Mo2SSe2Te, atomically thin sheet; HSE06; calculated largest eigenvalue gap in the neighborhood of the Fermi level 1.847 eV; calculated E_LUMO − E_HOMO 1.847 eV
MgZnTe2 (space group Pnma), neutral Zn vacancy, 32-atom cell; PBEsol (remark: doubtful); calculated largest eigenvalue gap in the neighborhood of the Fermi level 1.664 eV
Mg3Cd2Zn3O8 (space group Pm), neutral Cd-site vacancy (V_Cd) (site 2 of 2), 32-atom simulation cell; LDA; calculated largest eigenvalue gap in the neighborhood of the Fermi level 0.934 eV; calculated E_LUMO − E_HOMO 0.000 eV
kyanite (Al2SiO5) (space group P-1), Pb atom occupying a Si lattice site (Pb_Si) (site 2 of 2), 1/4 substitution; HSE06; calculated largest eigenvalue gap in the neighborhood of the Fermi level 4.544 eV; calculated E_LUMO − E_HOMO 4.544 eV; vs measured: undoped Al2SiO5 (kyanite, P-1): band gap 9.4 eV (300 K, normal-incidence specular reflectance)
Cs3GeF7 (space group P4/mbm), K atom occupying a Cs lattice site (K_Cs) (10-fold site), 16.7% K-doped; B3PW91; calculated largest eigenvalue gap in the neighborhood of the Fermi level 7.069 eV; calculated E_LUMO − E_HOMO 7.069 eV
thortveitite-type scandium disilicate, vanadium atom occupying a Sc lattice site, 1/8 substitution; LC-ωPBE; calculated largest eigenvalue gap in the neighborhood of the Fermi level 9.555 eV; calculated E_LUMO − E_HOMO 9.555 eV; net μ_spin per cell 2 μB; highest spin moment of any atom 1.694 μB
Ba2SrCaS4 (space group P2/m), Se atom occupying a S lattice site (Se_S) (next to 3 Ba, 2 Ca and 1 Sr), 12.5% Se-doped; HSE06; calculated largest eigenvalue gap in the neighborhood of the Fermi level 3.058 eV; calculated E_LUMO − E_HOMO 3.058 eV
ZnN6 (space group P1), P substituting for N (site 5 of 8), 1 in 24; HSE06; calculated largest eigenvalue gap in the neighborhood of the Fermi level 3.415 eV; calculated E_LUMO − E_HOMO 3.415 eV
Li4NbFe3O12 (space group P2), neutral Fe antisite on the Li site (Fe_Li) (site 4 of 4), 40-atom simulation cell; HISS (remark: not the ground state); calculated largest eigenvalue gap in the neighborhood of the Fermi level 1.060 eV; calculated E_LUMO − E_HOMO 1.060 eV; net μ_spin per cell 23 μB; highest spin moment of any atom 4.152 μB
CoI3 (space group C2/m); DD-r2SCANH; calculated largest eigenvalue gap in the neighborhood of the Fermi level 1.575 eV; calculated E_LUMO − E_HOMO 1.575 eV
LaAuSTe (space group Pbcm), I atom occupying a S lattice site (I_S), 1/8 substitution; HSE06; calculated largest eigenvalue gap in the neighborhood of the Fermi level 1.269 eV; calculated E_LUMO − E_HOMO 0.000 eV
delafossite copper gallium oxide (space group R-3m), Te atom occupying a Cu lattice site (Te_Cu), 25% Te-doped; HSE06; calculated largest eigenvalue gap in the neighborhood of the Fermi level 1.419 eV; calculated E_LUMO − E_HOMO 0.000 eV; vs measured: undoped CuGaO2 (R-3m): band gap 2.55 eV (powder, optical absorption)